Simulation summary

We ran r²SCAN on MgCa3O4 (No. 65) and found that its E_f is -3.1 eV atom⁻¹.

Measurements on Ti3Al (P63/mmc) find a formation enthalpy of -96 kJ/mol, or -0.25 eV/atom. We ran r²SCAN on D019 Ti3Al and found that its E_f is -0.3 eV atom⁻¹.

We ran PBEsol on V3C2Si (P63/mmc) and found that its E_f is -0.6 eV atom⁻¹.

When Ti2NbCu6 (No. 191) is calculated with r²SCAN, the E_f is -0.1 eV atom⁻¹.

When In2AlGaS4 (No. 1) is calculated with BEEF-vdW, the E_f is -0.8 eV atom⁻¹.

When Y2Sc2Ge2N (No. 139) is calculated with r²SCAN+SOC, the E_f is -1.4 eV atom⁻¹.

We ran HSE06 on Ba2CuNiGe6 (No. 38) and found that its E_f is -0.4 eV atom⁻¹.

We ran PBEsol on TbSc4 (Fmmm) and found that its E_f is 0.0 eV atom⁻¹.